DFT results

Q: What does PET-OMat-S+D3(BJ) (machine-learned potential) give for a 2D slab of orthorhombic antimony tritelluride [Pnma, no. 62] (2 monolayers)?
A: The cleavage energy E_cl is 0.53 J/m2.

Measurements on Ta2O5 (phase not stated) find an electron affinity of 3.2 eV.
Q: What does PBEsol give for the orthorhombic tantalum(V) oxide (010) surface [Cmmm, no. 65] (film thickness 6.5 Å)?
A: The electron affinity (EA) is 3.79 eV.

Task: estimate the PBE result for the neutral point defect N_{i} in cubic PtZn2 [Fm-3m, no. 225] (24 atoms/cell).
Answer: average DOS within approximately ±0.4 eV of the Fermi level 0.303 states/eV per atom

Experimentally, ZrTiO4 (alloy, Pbcn) has a band gap of 3.65 eV (diffuse reflectance at room temperature).
Q: What does HSE06 give for orthorhombic zirconium titanate [Pnc2, no. 30]?
A: The computed largest gap near E_F is 4.712 eV and the computed energy separation between the highest filled and lowest empty states is 4.712 eV.

Q: What does PBEsol give for CrTiHfN3 [I4mm]?
A: The average DOS within approximately ±0.2 eV of the Fermi level is 0.362 states/eV per atom, the spin polarization near E_F is -6.09 % and the highest spin magnetic moment among all atomic sites is 1.945 μ_B.

Experiment gives CoFe (phase not stated) a density of 8.3 g/cm³ (Permendur, nominal 50% Co).
Task: estimate the PBEsol result for CoFe [Cmmm].
Answer: unit cell dimension a 2.779 Å, b-axis length 3.975 Å, lattice constant c 3.939 Å, ρ_calc 8.761 g/cm3, average nearest-neighbor distance 2.410 Å and minimum atomic pair distance r_min 2.410 Å

Task: estimate the LDA result for the fluorite-type nickel disilicide (111) surface (film thickness 12.6 Å) (remark: doubtful: it includes the strain energy of another functional's geometry).
Answer: surface energy 1.28 J/m2

Task: estimate the LDA result for a (001)-oriented slab of elemental chromium (~10 Å thick, outermost Cr replaced by Ni).
Answer: magnetic moment per atom 0.00 μ_B/atom

Q: What does PBE+D3(BJ) give for trigonal InGaSeTe [P3m1, no. 156]?
A: The V/N is 29.7 Å³/atom.

Q: What does r²SCAN give for the orthorhombic Fe2CoNi (100) surface [Imm2, no. 44] (film thickness 3.7 Å) (remark: doubtful: it includes the strain energy of another functional's geometry)?
A: The surface energy is 2.21 J/m2.

Task: estimate the LDA result for the point defect In_{Ge} in hexagonal Ti4AlGeC2 [P-6m2, no. 187] (1 out of 4).
Answer: average DOS within approximately ±0.4 eV of the Fermi level 0.372 states/eV per atom

Q: What does SevenNet-l3i5+D3(BJ) (machine-learned potential) give for triclinic TeSe8 [P1, no. 1] (remark: doubtful: it relaxed to a cell whose proportions differ from the given one's by over 8%)?
A: The K_0 is 30 GPa.

Task: estimate the PBE+D3(BJ) result for a 2D slab of rhombohedral MnBi2Se2Te2 [R-3m, no. 166] (1-layer-thick film).
Answer: electron affinity (EA) 3.84 eV

Q: What does PBEsol give for the point defect N_{O} (site 3 of 3) in tetragonal Pb2ZrGeO6 [I4mm, no. 107] (8.33% N-doped) (remark: doubtful)?
A: The highest spin magnetic moment among all atomic sites is 0.261 μ_B.

Q: What does PBEsol give for a 2D slab of CaBiS2F?
A: The ionization potential (IP) is 5.06 eV.

Q: What does MACE-MPA-0 (machine-learned potential) give for the neutral point defect V_{S} in zinc-blende cadmium(II) sulfide (S-rich environment, 32 atoms per supercell)?
A: The formation enthalpy is 2.68 eV.

Task: estimate the LDA result for a neutral Hf vacancy in HfNbC2 [Pmmn] (32-atom cell).
Answer: average DOS within approximately ±0.4 eV of the Fermi level 0.276 states/eV per atom

Q: What does PBE give for the cubic NaBiSe2 (001) surface [Fd-3m, no. 227] (film thickness 15.1 Å)?
A: The surface energy is 0.22 J/m2.

Q: What does PBEsol give for Tl3Br2I [P-6m2]?
A: The static ε_r is 17.7.

Q: What does RPBE give for the α-caesium chloride (110) surface [Pm-3m, no. 221] (film thickness 14.1 Å)?
A: The electron affinity (EA) is 0.79 eV.

Task: estimate the HSEsol result for cubic AlIn3N4 [P-43m, no. 215].
Answer: computed largest gap near E_F 1.507 eV and computed energy separation between the highest filled and lowest empty states 1.507 eV

Task: estimate the PBEsol result for WTiIr2O8 [Immm].
Answer: K_0 275 GPa

Q: What does PBE give for a (010) slab of rammelsbergite (nickel diarsenide) (film thickness 14.4 Å)?
A: The average DOS within approximately ±0.2 eV of the Fermi level is 0.423 states/eV per atom.

Task: estimate the r²SCAN result for the point defect Al_{Zn} (site 2 of 2) in triclinic CdZnTe2 [P1, no. 1] (1 out of 8) (remark: doubtful).
Answer: substitution energy E_sub 1.25 eV

Experiment gives MoS2 (2H monolayer, P63/mmc) an ionisation energy of 6.02 eV (monolayer, UPS).
Task: estimate the HSE06@PBE result for a 2D slab of 3R-molybdenum(IV) sulfide (4 monolayers) (remark: doubtful).
Answer: ionization potential (IP) 5.46 eV

In the lab, AlSb (F-43m) shows a shear modulus of 33 GPa (polycrystal, 298 K), a Young's modulus of 83 GPa (polycrystal, 298 K), a C11 of 87.69 GPa (single crystal, 298 K), a C12 of 44.3 GPa (cubic ZnS structure), a C44 of 41.5 GPa (300 K) and a Poisson's ratio of 0.33 (zincblende).
Task: estimate the PBE result for aluminium antimonide.
Answer: G_VRH 29.78 GPa, E_VRH 74.42 GPa, C11 77.87 GPa, C12 35.38 GPa, C44 37.33 GPa and Poisson's ratio ν_H in the Hill approximation 0.250

Q: What does PBEsol give for orthorhombic Ta3MoCo2 [Fmm2, no. 42]?
A: The unit cell dimension a is 4.873 Å, the b-axis length is 8.594 Å, the lattice constant c is 8.449 Å, the ρ_calc is 14.20 g/cm3, the average nearest-neighbor distance is 2.526 Å and the minimum atomic pair distance r_min is 2.437 Å.

Q: What does PBE+D3(BJ) give for a 2D slab of monoclinic Sn2S3Se [Cm, no. 8] (1-layer-thick film) (remark: doubtful)?
A: The electron affinity (EA) is 5.33 eV.

Q: What does r²SCAN give for the cubic GdPt3 (111) surface [Pm-3m, no. 221] (film thickness 7.1 Å)?
A: The computed VBM–CBM gap is 0.00 eV.

Q: What does r²SCAN give for tetragonal Hf2ZrSnO8 [I-42m, no. 121]?
A: The harmonic average of the effective mass of holes over crystal directions is 1.609 m_0.

Task: estimate the PBEsol result for the (001) surface of Ti2VC3 [Immm] (18.0 Å film).
Answer: workfunction 3.62 eV

Experimentally, the (110) surface of InP (F-43m) has a surface energy of 0.86 J/m² (single crystal, (110) face, indentation bend fracture).
Q: What does PET-OMAD-S (machine-learned potential) give for the indium monophosphide (110) surface (film thickness 16.7 Å)?
A: The surface energy is 0.69 J/m2.